GGA-PBEsol run on Sc4AuIn3 (P4/mmm) finished: min. optical phonon freq. at Γ (imag. as negative) = 58.35 1/cm, basal-plane ρ_e-ph at 300 K = 40.42 μΩ cm, ρ_ph(300 K) along c = 41.89 μΩ cm, electron-phonon mass enhancement parameter λ = 0.304, electronic MFP λ_e (T = 300 K) = 4.356 nm
TASK run on GaAl3PSb3 (Pm) (remark: doubtful) finished: hole effective mass (harmonic mean over directions) = 0.309 m_e
GGA-PBEsol run on ε-Cu3Sn (Pmmn), +0.8% biaxial strain in the (001) plane finished: volume = 14 Å³ per atom [lab value: unstrained Cu3Sn (Pmmn): volume = 14.05 Å³/atom (diffraction)]
HSE run on Ba2CrSbO6 (Fm-3m) (remark: without LO-TO splitting) finished: ω_max(Γ) = 764 1/cm